Computed values

| compound | space group | case | functional | calculated Eg (direct) [eV] | measured |
|---|---|---|---|---|---|
| rhombohedral InSc₂YN₄ | R3̄m | uniaxial strain ∥ [0001]: -3.6% | r2SCAN meta-GGA | 2.013 | - |
| zinc blende cuprous chloride | - | +0.75% equibiaxial strain in (110) | revPBE | 0.596 | unstrained CuCl (zincblende, F-43m): band gap 3.43 eV (4.2 K, direct) |
| ferroelectric LN | R3c | - | DFT-LDA | 3.474 | smallest direct gap 4.0 eV (single crystal, 298 K, direct transition) |
| tetragonal hafnium titanate | P4̄m2 | - | AM05 | 2.412 | - |
| w-boron nitride | P6₃mc | - | DFT (PBEsol) | 8.224 | BN (hexagonal (layered), P63/mmc): smallest direct gap 6.42 eV (film, 300 K, photocurrent excitation spectroscopy) |
| GeF2 | Fm-3m | - | rev-vdW-DF2 | 4.162 | - |
| CuAu-ordered Ga₂PAs | - | uniaxial strain ∥ [001]: +1%, transverse dimensions constant | GW (G₀W₀@PBE) | 1.567 | GaP0.5As0.5 (alloy, F-43m): smallest direct gap 2.04 eV (polycrystal, 1e+17 carriers per cm³, 300 K, electroreflectance) |
| tetragonal TiZrSr₂O₆ | P4/mmm | - | HSEsol | 3.664 | - |
| GaAlO3 | Cm | +1.5% uniaxial strain along [001] | HSE06@PBE | 5.117 | GaAlO3 (alloy, R-3c): band gap 6.45 eV (film, XPS energy-loss onset) |
| rhombohedral sodium niobium oxide | R3m | +0.75% equibiaxial strain in (0001) | PBE+D3(BJ)-ATM+SOC | 3.388 | unstrained NaNbO3 (Pbcm): smallest direct gap 4.45 eV (295 K, spectroscopic ellipsometry) |
| wurtzite zinc telluride | - | - | HSE06@PBE | 2.226 | ZnTe (P63mc): band gap 2.3 eV (nanostructure, micro-photoluminescence of single nanowires at room temperature) |
| SnSi5 | P3m1 | +1% biaxial strain in the (0001) plane | DFT (PBE) | 0.269 | - |